Computed values

1. AuLiCuPSe₄ (space group I4̄, No. 82): HSE06 calculated direct gap E_g,dir 1.474 eV
2. trigonal selenium (space group P3₁21, No. 152), -3% biaxial strain in (101̄0), no Poisson relaxation: HSE06+D3(BJ) calculated direct gap E_g,dir 2.019 eV; vs lab value: unstrained Se (P3221): smallest direct gap 1.95 eV (at an unstated temperature)
3. Sr₄AsI₅ (space group C2/m, No. 12): HSE06 calculated direct gap E_g,dir 2.723 eV
4. rock salt zinc sulfide: LAK calculated direct gap E_g,dir 2.953 eV; vs lab value: ZnS (sphalerite, F-43m): band gap 3.7 eV (0 K)